| Formula | Symmetry | System | Theory | Remark | Result | measured |
|---|---|---|---|---|---|---|
| ZrCuSi2 | P4/nmm | (100)-oriented surface, film thickness 5.5 Å | DFT-PBE | doubtful | DOS within ~0.2 eV of EF 0.545 states/eV per atom | - |
| AlTaN2O | Cc | - | PBE0 | - | theoretical widest band gap in the vicinity of the Fermi level 5.014 eV; theoretical E_gap (HOMO-LUMO) 5.014 eV | - |
| FeTi | Pm-3m | neutral Ti vacancy, 32-atom cell, Ti-rich | DFT-PBEsol | - | defect formation enthalpy ΔHf 4.10 eV | - |
| TaCu | R-3m | (11-20)-oriented surface, film thickness 6.9 Å | DFT-PBEsol | - | surface formation energy 2.21 J/m^2 | - |
| HfSiO4 (hafnium silicate) | F-43m | (110)-oriented surface, film thickness 11.6 Å | vdW-DF-cx | - | EA 4.39 eV | - |
| TiS3 | P21/m | under -1% of biaxial strain in the (001) plane | PBE+D3(BJ) | - | lattice constant a 4.845 Å; lattice parameter b 3.344 Å; cell length c 8.700 Å | TiS3 (P21/m): a = 4.948, b = 3.379, c = 8.748 Å (single crystal, single-crystal X-ray diffraction, on the paper's own axes) |
| Ta3Nb5N8 | Pm | Bi incorporated on the Nb sublattice (BiNb) (site 1 of 5), substitution level 1/10 | DFT-PBEsol | - | DOS within ~0.4 eV of EF 0.235 states/eV per atom | - |
| alpha-alumina | R-3c | (0001)-oriented surface, film thickness 4.4 Å | DFT-PBE | - | surface formation energy 1.71 J/m^2 | Al2O3 (R-3c): mean surface energy = 1 J/m² (from equilibrium with liquid nickel, sessile drop) |